{"formula": "monoclinic Ba2BiTaO6", "case": "+2% uniaxial strain along [001]", "xc": "PET-OMat-S (machine-learned potential)", "cell volume per atom [Å³/atom]": 16}
{"formula": "BeMg3Se4", "sg": "I-42m, No. 121", "xc": "SCAN0", "cell volume per atom [Å³/atom]": 23}
{"formula": "rock-salt lanthanum mononitride", "sg": "Fm-3m, No. 225", "xc": "PET-MAD-S 1.6 (machine-learned potential)", "cell volume per atom [Å³/atom]": 18, "experiment": "volume = 18.50 Å³/atom (diffraction)"}
{"formula": "Hg3AsClI2", "sg": "Pm, No. 6", "xc": "PET-MAD-S 1.6 (machine-learned potential)", "cell volume per atom [Å³/atom]": 33}